DFT results

Calculations on PtBiTe in Pmn21 (fixed PtSbTe cell) with r2SCAN yield a density of states within about 0.2 eV of the Fermi level of 0.492 states/eV per atom.
Calculations on MgCdZnO3 in R3m with HSEsol (remark: without LO-TO splitting) yield a highest zone-center phonon frequency of 602 cm-1.
Calculations on Sc2CoNi5B4 in Cmmm with PBEsol yield a bulk modulus of 227 GPa.
In experiments on unstrained BeTe (F-43m), the band gap is 2.8 eV. Calculations on BeTe in F-43m (+2.25% shear strain between [110] and [001]) with LDA yield a calculated band gap of 1.83 eV.
Calculations on CsRbCa2Sb2 in P4mm with PBEsol (remark: doubtful) yield a mean electron effective mass of 0.59 m_e.
With PBEsol, we obtain for In4PSb3 in P-4m2 a volume of 32.1 Å³/atom.
With PET-OMat-S (machine-learned potential), we obtain for ZnN6 in C2 a shear modulus (Hill average) of 7.26 GPa, a Young's modulus (Hill average) of 18.82 GPa, a Poisson's ratio (Hill average) of 0.295, a longitudinal speed of sound in a polycrystal of 3.301 km/s, a transverse speed of sound in a polycrystal of 1.778 km/s and an elastic Debye temperature of 237.4 K.
Calculations on Hg3In3As2PSe3 in Cm (+4.5% equibiaxial strain in (010)) with optPBE-vdW yield a lowest optical phonon at the zone centre (negative if imaginary) of 24.26 cm⁻¹.
With r2SCAN, we obtain for K2CaCl4 in C2/m (remark: doubtful) a mean electron effective mass of 0.96 m_e.
With PBEsol, we obtain for ScIrPtSn in I-4m2 a volume of 16.6 Å³/atom.
With PET-OMat-S (machine-learned potential), we obtain for ScNiCu in Imma a shear modulus (Hill average) of 48.14 GPa, a Young's modulus (Hill average) of 127.2 GPa, a Poisson's ratio (Hill average) of 0.322, a longitudinal speed of sound in a polycrystal of 5.326 km/s, a transverse speed of sound in a polycrystal of 2.732 km/s and an elastic Debye temperature of 374.9 K.
With PBEsol, we obtain for BaRh2Sn in R-3m (uniaxial ε_[0001] = +1.5%, ε⊥ = 0) (remark: without LO-TO splitting) a highest zone-center phonon frequency of 218 cm-1.
With B3LYP, we obtain for ScNaSe2 in R3m (fixed ScAgSe2 cell) a calculated band gap of 2.91 eV.
In the lab, AgIn2 (I4/mcm) at ambient pressure shows a volume of 22.17 Å³/atom (diffraction). With PBEsol, we obtain for φ-AgIn2 in I4/mcm (at 1 GPa) a volume of 21.5 Å³/atom.
With TM, we obtain for CdSnO3 in R3c a hole mass (harmonic mean over directions) of 2.309 m_e.
Calculations on MgHg6Se5Te2 in R3m (-2.4% equibiaxial strain in (0001)) with PET-OMAD-S+D3(BJ) (machine-learned potential) (remark: without LO-TO splitting) yield a highest zone-center phonon frequency of 322 cm-1.